At the r²SCAN level, a vanadium substitutional on Mn in Y-Mn-Pd compound YMn₂Pd₉ (No. 123) (sublattice concentration 1/4) (remark: not the ground state) shows an a of 3.986 Å, a length of lattice vector c of 11.78 Å, a ⟨d_NN⟩ (dopant site, 12-fold coordination) of 2.751 Å and a relative change in mean atomic volume of -0.290 %. At the r²SCAN level, MgNiSi (P4/nmm) shows a density of states within about 0.4 eV of the Fermi energy of 0.497 states/eV per atom. At the PET-OMat-S (machine-learned potential) level, Br_{S} in Np₄SO₃ (No. 221) (sublattice concentration 1/4) shows a substitution energy of 3.77 eV. At the r²SCAN level, the barium manganese iron arsenide BaMnFeAs₂ (No. 119) shows an a of 4.162 Å, a length of lattice vector c of 12.88 Å, a calculated density of 5.926 g/cm3, an average nearest-neighbor distance of 2.695 Å and a minimum nearest-neighbour distance of 2.502 Å. At the r²SCAN level, the La-Zn compound La₅Zn₃ (No. 123) shows a density of states within about 0.4 eV of the Fermi energy of 1.035 states/eV per atom. According to vdW-DF3-opt1, Zn_{Al} (next to 6 Al, 3 Cu and 3 W) in W-Mo-Cu-Al compound WMoCu₂Al₈ (No. 149) (sublattice concentration 1/24) (remark: doubtful: it includes the strain energy of another functional's geometry) has a substitution energy of 0.44 eV. According to SevenNet-l3i5 (machine-learned potential), Fᵢ[0] in palladium thallium fluoride PdTl₂F₅ (No. 123) (32-atom supercell, referenced to the pure elements) has a defect formation enthalpy ΔH_f of -1.84 eV. According to r2SCAN+D4, the (010) surface of BaAg5Ga2 (Immm) (11.3 Å film) has a surface energy of 0.95 J/m2. According to r2SCAN+rVV10, Vac_{K}[0] in potassium vanadium chloride KVCl₆ (No. 216) (32-atom supercell, referenced to the pure elements) has a defect formation enthalpy ΔH_f of 5.55 eV. According to HSE, rutile GeO₂ has a computed band gap E_g of 3.69 eV. As measured, it has a band gap of 4.6 eV (rutile, single crystal, spectroscopic ellipsometry). According to vdW-DF-cx, a (112̄0)-oriented surface of magnesium copper selenide MgCu₂Se₂ (No. 166) (d_slab = 11.7 Å) has a computed minimum direct band gap of 0.510 eV. At the HSE06+D3 level, InSiS₃ (No. 162) shows an average volume per atom of 22.2 Å³/atom. At the r²SCAN level, the lead bismuth iodide Pb₂BiI (No. 166) shows an average volume per atom of 37.7 Å³/atom. According to r²SCAN, Al_{Sb}[0] in Al₄PAsSb₂ (No. 38) (calculated in a cell of 48 atoms) has a net magnetic moment of the simulation cell (spin only) of 2 μ_B and a largest atomic spin magnetic moment of 0.164 μ_B. According to PBEsol+DMFT, Fe substituting for V (site 1 of 2) in TaWV2S8 (Pmm2) (1 in 4) has a largest persistent d-electron local moment in the paramagnet of 0.600 μ_B and an instantaneous d-shell moment (maximum over sites) of 1.847 μ_B. According to GGA-PBEsol, the (11-20) surface of Co3Ni2 (R-3m) (3.7 Å film) has a surface energy of 2.83 J/m2. At the HSE level, Br_{P} in gallium phosphide GaP (sublattice concentration 1/16) shows a computed width of the largest electronic gap close to E_F of 1.635 eV and a computed HOMO-LUMO gap of 0.000 eV. When undoped GaP (zinc-blende, F-43m) is measured, the band gap is 2.3 eV (indirect). According to HISS, a thin (001)-oriented layer of Sr-Mg-La compound SrMg₆La₅ (~8 Å thick ({110} of the parent cubic lattice)) has a work function of 3.36 eV. At the PET-OMat-S (machine-learned potential) level, V_{Zn}[0] (site 3 of 4) in Zn₄Mg₃S₂Se₅ (No. 160) (42-atom supercell, referenced to the pure elements) shows a defect formation enthalpy ΔH_f of 3.22 eV. According to GGA-PBEsol, perovskite InLaO₃ has a computed band gap E_g of 2.87 eV. At the GGA-PBEsol level, Al₂Ga₃P₂Sb₃(112̄0) (No. 160) (d_slab = 6.2 Å) shows a valence band maximum below the vacuum level of 5.02 eV. At the r²SCAN level, the W-Ta-Nb compound WTa₂Nb₄ (No. 12) shows a Nb–neighbour distance averaged over the 8 closest atoms of 2.842 Å and a Ta–neighbour distance averaged over the 8 closest atoms of 2.854 Å. According to GGA-PBEsol, the Ba-Sr-Rh-Au compound BaSr₃RhAu (No. 25) has a density of states within about 0.4 eV of the Fermi energy of 0.502 states/eV per atom. According to GGA-PBEsol, Hᵢ[0] in manganese palladium phosphide MnPdP (No. 189) (27-atom supercell, referenced to the pure elements) has a defect formation enthalpy ΔH_f of 0.52 eV.